Computed values

Cu2Al5 [P63/mmc] by DFT (PBE) → mass per unit volume 4.101 g/cm3, mean nearest-neighbour (NN) spacing 2.498 Å, unit-cell parameter a 7.908 Å, cell parameter along the c axis 7.835 Å, d_avg (Cu site to first-shell neighbours) 2.680 Å
CoCdPt₂O₄ [#10] by DFT (PBEsol) → average nearest-neighbor distance at the 6-coordinate Cd site 2.204 Å
Zn₂CaLi [#216] by MACE-MPA-0 (machine-learned potential) (remark: without LO-TO splitting) → highest optical phonon frequency at Γ 294 cm^-1
PbSnGe₂ [#25], biaxially strained by -2.4% in the (100) plane, cell otherwise fixed by DFT (PBE) → D(E) averaged from about 0.2 eV below to about 0.2 eV above E_F 0.153 states/eV per atom
MoSeS [#164], biaxially strained by +1.6% in the (0001) plane, cell otherwise fixed by rev-vdW-DF2 → effective mass of electrons 0.60 m_0
W₂NbTa₂C₅ [#166], P = 10 GPa by DFT (PBEsol) → V/N 10 Å3/atom
Cd₂Pb₂Se₂TeS [#123] by DFT (PBE) → E_form -0.4 eV per atom
CuCoNb [#74], biaxially strained by +1.6% in the (001) plane, cell otherwise fixed by DFT (PBEsol) → D(E) averaged from about 0.2 eV below to about 0.2 eV above E_F 1.297 states/eV per atom, spin polarisation in the vicinity of the Fermi level 7.63 %, maximum spin magnetic moment on a single atom 0.330 μ_B, strain energy E_s 9.415 meV/atom, average in-plane normal stress (+ tensile, − compressive) 7.173 GPa
TiSrO₃ [#99], P = 10 GPa by r²SCANh → calculated lowest direct bandgap 3.514 eV [measured: TiSrO3 (perovskite, Pm-3m) at ambient pressure: smallest direct gap 3.75 eV (ellipsometry)]
In₂AuPtGe₂ [#166], uniaxial [112̄0] strain of +0.8% by SevenNet-l3i5 (machine-learned potential) → V/N 22 Å3/atom
BaBPF₁₀ [#189] by DFT (PBE) → calculated bandgap 7.2 eV
MoW₂Si₆ [#21], +2% (001) biaxial strain by CHGNet 0.3.0 (machine-learned potential) → V/N 14 Å3/atom